compound & symmetry & system & theory & remark & result & experiment \\
\hline
Rh & Fm-3m & - & PBEsol & - & mean atomic volume 13.5 Å^3/atom & volume = 13.75 Å³/atom (diffraction) \\
w-boron nitride & #186 & (10$\bar{1}$0) plane strained biaxially by -1% & HSE06 & - & calculated minimum direct band gap 9.891 eV & BN (hexagonal (h-BN), P63/mmc): smallest direct gap = 6.45 eV (film, doped, 300 K, photocurrent excitation spectroscopy) \\
ordered Ta$_{0.25}$Nb$_{0.75}$P & #47 & - & PBEsol & - & density of states within about 0.2 eV of the Fermi energy 0.689 states/eV per atom & - \\
ordered In$_{0.2}$Al$_{0.8}$P & #160 & uniaxial strain ε = +0.5% along [0001] & GFN1-xTB (tight binding) & - & mean atomic volume 22.5 Å^3/atom & - \\
Ru$_3$Ta & #221 & uniaxial strain ε = +1% along [110] & vdW-DF-C09 & - & mean atomic volume 14.5 Å^3/atom & - \\
zinc-blende AlP & F-43m & - & r2SCAN & - & mean atomic volume 20.5 Å^3/atom & - \\
NiCo2B & Pnma & - & MACE-MPA-0 (machine-learned potential) & - & bulk modulus B 232 GPa & - \\
CdPbSe$_2$ & #8 & - & PBE & doubtful: it includes the strain energy of another functional's geometry & formation energy -0.49 eV atom⁻¹ & - \\
vanadium trialuminide (VAl$_3$) & #139 & at the lattice parameters of TiAl$_3$ & PBEsol & - & calculated VBM–CBM gap 0.00 eV & - \\
ordered Sr$_{0.5}$Ba$_{0.5}$RuO$_3$ & #123 & - & PBEsol & - & calculated VBM–CBM gap 0.00 eV & - \\
GeHf$_2$N$_4$ & #11 & - & PBEsol & - & calculated VBM–CBM gap 1.52 eV & - \\
HfZrSiO6 & P3m1 & - & SevenNet-0 (machine-learned potential) & - & formation energy -2.79 eV atom⁻¹ & - \\
CuSr$_2$Cl$_4$I$_2$ & #139 & at p = 4.5 GPa & LDA & - & mean atomic volume 26.6 Å^3/atom & - \\
ZnCaTe$_2$ & #166 & - & PBEsol & doubtful: the gap is so narrow that the bands may be inverted & hole effective mass (harmonic mean over directions) 0.332 mₑ & - \\
MgCdHgTe3 & P3m1 & - & PBEsol+D3(BJ) & without LO-TO splitting & highest Γ-point phonon frequency 264 cm^-1 & - \\
VScAs$_2$Cl$_2$ & #6 & - & r2SCAN+rVV10 & doubtful: it includes the strain energy of another functional's geometry & formation energy -1.05 eV atom⁻¹ & - \\
RuWN2 & P3m1 & - & PBEsol & doubtful: it includes the strain energy of another functional's geometry & formation energy 0.04 eV atom⁻¹ & - \\
VTiHf$_2$O$_8$ & #10 & - & WC & - & calculated VBM–CBM gap 0.00 eV & - \\
ZrTiNb2N4 & C2/m & - & PBE & - & shortest bond length from Ti to its first coordination sphere 2.142 Å; d$_{max}$ from Ti to its first coordination shell 2.228 Å & - \\
ordered W$_{0.5}$Mo$_{0.5}$S$_{0.5}$Te$_{1.5}$ & #156 & uniaxial strain ε = +2% along [1$\bar{1}$00] & rVV10 & - & calculated minimum direct band gap 0.592 eV & - \\
Cr$_2$LaLiO$_6$ & #26 & - & PBE+U & - & a 7.589 Å; lattice parameter b 5.326 Å; length of lattice vector c 5.470 Å & - \\
strontium titanate (SrTiO$_3$) & #160 & at the lattice parameters of BaTiO$_3$ & PBEsol & - & static ε$_r$ 66.9 & unstrained SrTiO3 (Pm-3m): static permittivity = 300 (microwave) \\
Sc2Ge2Te5 & P-3m1 & - & GLLB-SC & - & calculated VBM–CBM gap 1.15 eV & - \\
HgNa$_2$I$_4$ & #82 & +2% biaxial strain in (001), no Poisson relaxation & PBEsol & - & m$_e$* 0.43 mₑ & - \\
ordered Zn$_{0.5}$Cd$_{0.5}$Te & #160 & (0001) plane strained biaxially by +1.5% & PBE & - & relative change in the (0001) interplanar spacing -0.965 % & - \\
Co$_9$NbTa$_2$ & #164 & - & PBE & - & mean atomic volume 12.0 Å^3/atom & - \\
wurtzite aluminum antimonide & #186 & -4.5% biaxial strain in (0001), no Poisson relaxation & GLLB-SC & - & m$_e$* 0.30 mₑ & unstrained AlSb (zincblende, F-43m): electron mass = 0.39 m_e \\
NaLiP2F12 & R-3m & - & PBE & - & m$_e$* 0.73 mₑ & - \\
MnIr & #123 & uniaxial strain ε = -3% along [110] & LAK & doubtful & magnetic moment per atom 1.51 μB/atom & - \\
ordered In$_{0.5}$GaAl$_{0.5}$O$_3$ & #146 & (0001) plane strained biaxially by -0.5% & HSE06@PBE & - & calculated minimum direct band gap 4.156 eV & - \\
tellurium-I & - & uniaxial strain ε = +3.6% along [0001] & r2SCAN+rVV10 & - & mean atomic volume 34.2 Å^3/atom & unstrained Te (P3121): volume = 34.00 Å³/atom (diffraction) \\
double perovskite CaBa$_2$TeO$_6$ & - & at p = 6 GPa & r2SCAN+SOC & - & mean atomic volume 14.2 Å^3/atom & - \\